DFT results

SrSiF6 (space group R-3) was studied in DFT (r2SCAN), where its volume equals 13.7 Å³ per atom.

trigonal Cu3Ni2 (space group P-3m1) was studied in DFT-PBEsol, where its volume equals 12.3 Å³ per atom.

cubic Sr6SnSiNF (space group F-43m) was studied in hybrid DFT (HSE06), where its volume equals 27.6 Å³ per atom.

Within rev-vdW-DF2, trigonal HfSn4Se10 (space group P-3m1) is found to have a volume of 26.1 Å³ per atom.

orthorhombic ordered In1.5Al0.5NAs (space group Pmm2) was studied in r2SCAN-L, where its volume equals 19.9 Å³ per atom.

orthorhombic MgLaIrGe2 (space group F222) (F222 order) was studied in DFT-PBEsol, where its volume equals 19.5 Å³ per atom.

Within DFT (r2SCAN), rhombohedral K4MgAsP (space group R3m) is found to have a volume of 37.7 Å³ per atom.

tetragonal CrCoPt6 (space group P4mm) was studied in DFT-PBEsol, where its volume equals 14.2 Å³ per atom.

Within MS2, tetragonal CoNi2Zn (space group P4/mmm) is found to have a volume of 11.0 Å³ per atom.

Within PET-OMat-S (machine-learned potential), chalcopyrite-type CuPN2 (+0.8% biaxial strain in the (100) plane) is found to have a volume of 9.8 Å³ per atom.

tetragonal V5Ru4Pt (space group P4/mmm) was studied in DFT (r2SCAN), where its volume equals 13.8 Å³ per atom.

A15 Cr3Ir was studied in MS2, where its volume equals 12.0 Å³ per atom. Experimentally, it has a volume of 12.85 Å³/atom (diffraction).

Within DFT-PBEsol, hexagonal CoNi2InSb (space group P-6m2) (-0.75% uniaxial strain along [1-100]) is found to have a volume of 15.0 Å³ per atom.

monoclinic W2RhNi8 (space group C2/m) was studied in DFT-PBEsol, where its volume equals 11.5 Å³ per atom.

Ta5Mn4Fe (space group P4/mmm) (at 16 GPa) was studied in PET-OMat-S (machine-learned potential), where its volume equals 13.5 Å³ per atom.

orthorhombic YIn2Ga2As5 (space group Immm) was studied in DFT (r2SCAN), where its volume equals 21.9 Å³ per atom.

monoclinic ordered Ta0.25Nb0.75C (space group P21/m) (at 3 GPa) was studied in DFT-PBEsol, where its volume equals 10.9 Å³ per atom.

cubic CrRh3 (space group Pm-3m) (spins tetrahedral) was studied in DFT (r2SCAN) (remark: doubtful), where its volume equals 13.5 Å³ per atom.

Within SevenNet-0+D3(BJ) (machine-learned potential), monoclinic Rb2CdGeSe4 (space group C2) (remark: doubtful: it relaxed to a cell whose proportions differ from the given one's by over 8%) is found to have a volume of 31.1 Å³ per atom.

Within DFT-PBEsol, cubic GeHfO3 (space group Pm-3m) is found to have a volume of 13.4 Å³ per atom.

Within rVV10, triclinic C10H6Br2CuI4N2 (space group P-1) is found to have a volume of 17.5 Å³ per atom. In the lab, C10H6Br2CuI4N2 (P-1) shows a volume of 18.18 Å³/atom (293 K, diffraction).

Ir3Pt (space group I4/mmm) was studied in PET-OMat-S (machine-learned potential), where its volume equals 14.8 Å³ per atom.

Within N12, Au2GaSe3 (space group Cc) is found to have a volume of 24.7 Å³ per atom.

Within r2SCAN+rVV10, hexagonal MgIn2P2 (space group P63/mmc) is found to have a volume of 22.5 Å³ per atom.

monoclinic CH5NO2 (space group Pc) (at 1 GPa) was studied in vdW-DF2, where its volume equals 8.5 Å³ per atom.

MgS (space group P63mc) was studied in MACE-MPA-0 (machine-learned potential), where its volume equals 23.2 Å³ per atom. In experiments on MgS (Fm-3m), the volume is 17.61 Å³/atom (diffraction).

Within PET-MAD-S 1.6 (machine-learned potential), triclinic Al5GaN5As (space group P1) (-1.2% biaxial strain in the (001) plane) is found to have a volume of 12.0 Å³ per atom.

Within MACE-MPA-0 (machine-learned potential), hexagonal titanium dioxide (TiO2) (space group P63/mmc) (at 4 GPa) is found to have a volume of 23.7 Å³ per atom. Measurements on TiO2 (P42/mnm) at ambient pressure find a volume of 10.41 Å³/atom (diffraction).

rhombohedral carbon dioxide (CO2) (space group R-3m) was studied in rVV10 (remark: doubtful: two programs disagree under rVV10), where its volume equals 13.7 Å³ per atom. Experiment gives CO2 (Pa-3) a volume of 14.82 Å³/atom (150 K, diffraction).

Within PET-MAD-S 1.6+D3(BJ) (machine-learned potential), trigonal Hf2ZrSn2Se10 (space group P-3m1) (+1% biaxial strain in the (0001) plane) is found to have a volume of 26.0 Å³ per atom.

Within DFT (r2SCAN), orthorhombic PtCo3Si8 (space group Cmmm) is found to have a volume of 13.3 Å³ per atom.

orthorhombic TaSb2PO10 (space group Fmmm) (at 8 GPa) was studied in DFT (LDA), where its volume equals 10.8 Å³ per atom.